DFT results

Q: What does r2SCAN, from the optical spectrum give for Na2O12Sb5 (R3, No. 146)?
A: The plasma frequency of the conduction electrons is 0.62 eV.

Q: What does r2SCAN, from the optical spectrum give for Ge3Ti5 (P6_3/mcm, No. 193)?
A: The plasma frequency of the conduction electrons is 2.40 eV.

Q: What does r2SCAN, from the optical spectrum give for Ge2Li3Sn (I4_1/a, No. 88)?
A: The plasma frequency of the conduction electrons is 1.57 eV.

Task: estimate the r2SCAN, from the optical spectrum result for AlCrN16Zr12 (P4/mmm, No. 123).
Answer: plasma frequency of the conduction electrons 5.00 eV

Task: estimate the r2SCAN, from the optical spectrum result for LaNb3O8 (Pmma, No. 51) (wavelength: 633, thickness: 10).
Answer: plasma frequency of the conduction electrons 2.12 eV

Q: What does r2SCAN, from the optical spectrum give for CO2Sc3 (Immm, No. 71)?
A: The plasma frequency of the conduction electrons is 4.85 eV.

Q: What does r2SCAN+rVV10, from the optical spectrum give for Bi7Te (R-3m)?
A: The plasma frequency of the conduction electrons is 2.69 eV.

Task: estimate the r2SCAN, from the optical spectrum result for SrCaNi2H6 (P4/mmm).
Answer: plasma frequency of the conduction electrons 4.96 eV

Task: estimate the r2SCAN+rVV10, from the optical spectrum result for CuMg2PdSbSn (R3m, No. 160).
Answer: plasma frequency of the conduction electrons 6.48 eV

Task: estimate the r2SCAN+D4, from the optical spectrum result for Te2Zr (R-3m, No. 166).
Answer: plasma frequency of the conduction electrons 1.63 eV

When S2Ta (P63/mmc) is measured, the plasma energy is 2.98 eV (roughly, in the basal plane, from the integrated optical conductivity, on a single crystal).
Task: estimate the r2SCAN, from the optical spectrum result for 2H-S2Ta (P6_3/mmc, No. 194).
Answer: plasma frequency of the conduction electrons 3.11 eV

Q: What does r2SCAN, from the optical spectrum give for defect pyrochlore CsO6W2?
A: The plasma frequency of the conduction electrons is 1.02 eV.